Q: What does DFT-HSE06 give for cubic Pd2La2O7 (space group Fd-3m) (temperature: 300)?
A: The phonon thermal conductivity along c at 300 K from Boltzmann transport calculations with the HSE06 hybrid functional is 9.12 W/mK.

Task: estimate the HSE06+D3 result for TiS3 (space group P21/m) (temperature: 300).
Answer: phonon thermal conductivity along c at 300 K from Boltzmann transport calculations with the HSE06 hybrid functional 2.46 W/mK
In the lab, it shows a thermal conductivity of 3.7 W/(m K) (polycrystal, 95% dense, 325 K, laser flash diffusivity).

Task: estimate the DFT-HSE06 result for Ca4TeSe3 (space group R3m) (temperature: 300).
Answer: phonon thermal conductivity along c at 300 K from Boltzmann transport calculations with the HSE06 hybrid functional 1.93 W/mK

Task: estimate the DFT-HSE06 result for zinc-blende BeS (temperature: 300).
Answer: phonon thermal conductivity along c at 300 K from Boltzmann transport calculations with the HSE06 hybrid functional 168.79 W/mK